First-principles data

Q: What does HISS give for MnFe2PtNi2 [P4mm] (remark: not the ground state; doubtful: the cells may be in different spin or electronic states, so their differences needn't come from the stated change)?
A: The total magnetic moment per atom is 2.0 Bohr magnetons per atom.

Q: What does HSE give for a (100)-cut slab of HfS8Sn2Zr (thickness of about 12 Å, with substitution of the outermost S by Te)?
A: The conduction band minimum below the vacuum level is 5.1 eV.

Q: What does GGA-PBEsol give for a Fe4Rh5Zn(1 0 1) slab [P4/mmm] (film thickness 11.6 Å)?
A: The average DOS within approximately ±0.2 eV of the Fermi level is 0.758 states/eV per atom, the spin polarization near EF is -46.76 % and the highest spin magnetic moment among all atomic sites is 3.213 Bohr magnetons.

Task: estimate the HSE result for AsLiO4Rb2 [P2_1].
Answer: calculated widest gap in the density of states around EF 5.609 eV and calculated energy of the lowest unoccupied state relative to the highest occupied state 5.609 eV

Q: What does HSEsol give for a Pd5TaZn4(1 1 0) slab [P4/mmm] (film thickness 8.0 Å)?
A: The average DOS within approximately ±0.2 eV of the Fermi level is 0.373 states/eV per atom.

Task: estimate the v2-sregTM result for the neutral Zr self-interstitial in NSn3Zr5 [P6_3/mcm] (simulation box of 36 atoms).
Answer: average DOS within approximately ±0.4 eV of the Fermi level 0.527 states/eV per atom

Q: What does HSE give for a neutral O monovacancy in fluorite O2Pu (simulation box of 24 atoms)?
A: The total spin magnetic moment of the cell is 34 Bohr magnetons and the highest spin magnetic moment among all atomic sites is 3.957 Bohr magnetons.

Q: What does GGA-PBEsol give for substitutional W on the Hf site in HfV4Zr [F-43m] (sublattice concentration 1/4)?
A: The average DOS within approximately ±0.4 eV of the Fermi level is 1.644 states/eV per atom.

Task: estimate the PET-OMat-S (machine-learned potential) result for the (010) surface of SrAu2SiSe4 [I222] (15.4 Å film).
Answer: surface formation energy 0.3 J m-2

Q: What does OFR2 give for neutral H in an interstitial position in Mo2Se2Te4W [P-6m2] (simulation box of 36 atoms) (remark: doubtful)?
A: The total spin magnetic moment of the cell is 0.250 Bohr magnetons and the highest spin magnetic moment among all atomic sites is 0.089 Bohr magnetons.

Q: What does r²SCAN give for C7MoTa6 [C2/m]?
A: The unit-cell edge length a is 10.45 Å, the b-axis lattice constant is 3.137 Å and the cell length c is 9.450 Å.

Task: estimate the r²SCAN result for substitutional Ag on the Zn site (site 2 of 3) in AuSn3Sr2Zn4 [C222] (sublattice concentration 1/12).
Answer: average DOS within approximately ±0.4 eV of the Fermi level 0.321 states/eV per atom

Q: What does GGA-PBEsol give for Ca2PdO4 [Fd-3m]?
A: The atomic volume is 14 Å³/atom.

Q: What does DFT-LDA give for Sb substituting for Te in Sc2Se2Te [Immm] (1 in 9) (remark: doubtful: the moment doesn't fit the electron count, so bands are partly filled on this k-mesh)?
A: The total spin magnetic moment of the cell is 0.750 Bohr magnetons and the highest spin magnetic moment among all atomic sites is 0.226 Bohr magnetons.

Q: What does GGA-PBEsol give for Ag2CoCu [R3m]?
A: The E_f is 0.3 eV/atom.

Q: What does r²SCAN+rVV10 give for a Fe3Sb2Ti2(11-20) slab [R3m] (film thickness 8.3 Å)?
A: The conduction band minimum below the vacuum level is 4.1 eV.

Q: What does vdW-DF-cx give for a Br2Cl2MgRb2(1 0 0) slab [I4/mmm] (film thickness 7.5 Å)?
A: The conduction band minimum below the vacuum level is 1.5 eV.

Task: estimate the GGA-PBEsol result for HgN2 [C2/m] (remark: doubtful).
Answer: calculated band-gap energy 0.8 eV

Q: What does r²SCAN give for Cu2Ni5 [C2/m]?
A: The density is 9.263 g/cm³, the mean nearest-neighbour distance is 2.448 Å, the unit-cell edge length a is 7.833 Å, the b-axis lattice constant is 3.520 Å, the cell length c is 5.525 Å and the β (conventional cell) is 98.12 degrees.

Task: estimate the r²SCAN result for substitutional Cd on the Mg site (next to 4 Ir, 4 Mg and 3 Si) in Ir2Mg3Si2Zn [P3m1] (sublattice concentration 1/12).
Answer: average DOS within approximately ±0.4 eV of the Fermi level 0.231 states/eV per atom

Q: What does DFT-LDA give for CaGe2N2Sr [P2_1/m] (remark: doubtful: it includes the strain energy of another functional's geometry)?
A: The E_f is -0.9 eV/atom.

Q: What does r²SCAN+D3(BJ) give for a neutral O interstitial in MgSnO2 [Aem2] (32-atom cell, from the pure elements)?
A: The defect formation energy is -0.9 eV.

Task: estimate the DFT-LDA result for a CaSn2Te3(11-20) slab [P-3m1] (film thickness 8.9 Å).
Answer: conduction band minimum below the vacuum level 3.7 eV

Q: What does GGA-PBEsol give for a (0001)-cut slab of InSn3 (thickness of about 11 Å, with substitution of the outermost In by Pb)?
A: The work function Φ is 4.1 eV.

Task: estimate the HSE result for substitutional Fe on the Ni site in AsNi2 [Fm-3m] (sublattice concentration 1/16).
Answer: highest spin magnetic moment among all atomic sites 3.224 Bohr magnetons

Q: What does MVS give for a Ni3Si4(10-11) slab [R-3m] (film thickness 9.3 Å)?
A: The average DOS within approximately ±0.2 eV of the Fermi level is 0.406 states/eV per atom.

Task: estimate the PBEsol+SOC result for Co3NiAg2Al6 [I4mm].
Answer: total magnetic moment per atom 0.1 Bohr magnetons per atom

Q: What does BEEF-vdW give for the (110) surface of Ca2LaZn3 [P4/mmm] (10.2 Å film) (remark: doubtful: it includes the strain energy of another functional's geometry)?
A: The surface formation energy is 0.7 J m-2.

Task: estimate the r²SCAN result for LaO4V [P4/nbm].
Answer: calculated band-gap energy 2.9 eV
When LaO4V (monoclinic monazite, P21/c) is measured, the band gap is 3.5 eV (powder).

Q: What does AM05 give for the (1 0 1) face of powellite (CaMoO4) (film thickness 4.7 Å)?
A: The calculated band-gap energy is 4.4 eV.
When bulk CaMoO4 (tetragonal scheelite, I41/a) is measured, the band gap is 3.79 eV (powder, UV-vis diffuse reflectance).

Q: What does v2-sregTM give for a SnZr2(1 0 1) slab [I4/mcm] (film thickness 6.6 Å)?
A: The work function Φ is 3.6 eV.

Task: estimate the HSE result for a Mo2Ta2W(0 1 0) slab [Fmm2] (film thickness 6.8 Å).
Answer: average DOS within approximately ±0.2 eV of the Fermi level 0.758 states/eV per atom